Calculated properties

Compound  Space group  experiment  Method  Remark  Top optical phonon [cm⁻¹]
AgCN  No. 160  highest zone-centre phonon = 2164 cm⁻¹ (powder, infrared spectroscopy)  rVV10  without LO-TO splitting  2156
TaPt2  Immm  -  LDA  without LO-TO splitting  176